Calculated properties

orthorhombic perovskite NdScO₃; PBE+D3; B0 166 GPa
α-BiB₃O₆ (C2, #5); optB86b-vdW, Reuss's bound, as under hydrostatic pressure; B0 21 GPa; vs measured: bulk modulus = 38 GPa (high-pressure powder XRD)
triclinic CuWO₄; rVV10; B0 109 GPa; vs measured: bulk modulus = 139 GPa
zircon GdVO₄, using the r²SCAN-relaxed structure; RPA; B0 135 GPa; vs measured: bulk modulus = 114.6 GPa (powder, ultrasonic measurements)
tetragonal CsPb₂Br₅; r²SCAN+D4; B0 16 GPa; vs measured: bulk modulus = 11.5 GPa (tetragonal layered, high-pressure diffraction)
TiOCl (Pmmn, #59); revPBE+D3; B0 49 GPa; vs measured: bulk modulus = 31 GPa (orthorhombic layered oxyhalide, ambient-pressure phase, 300 K, synchrotron x-ray powder diffraction)
HgIn2Te4 (I-42m); PBE+D3; B0 29 GPa; vs measured: bulk modulus = 29.9 GPa (defect stannite, single crystal, 77 K, ultrasonic)
wurtzite ZnO (P63mc); r2SCAN; B0 150 GPa; vs measured: bulk modulus = 139.4 GPa (adiabatic)
YB₆ (Pm3̄m, #221); optB86b-vdW; B0 170 GPa; vs measured: bulk modulus = 165.9 GPa (cubic CaB6-type, 300 K, synchrotron X-ray diffraction in diamond anvil cell)
layered LiCoO₂; rVV10, Reuss's bound, as under hydrostatic pressure; B0 143 GPa; vs measured: bulk modulus = 149 GPa (powder, high-pressure X-ray diffraction)
chalcopyrite ZnSnAs₂; PBE+D3; B0 60 GPa
calcite CaCO₃ (R3̄c, #167); vdW-DF2; B0 77 GPa; vs measured: bulk modulus = 67 GPa (powder, synchrotron X-ray diffraction to 1.75 GPa)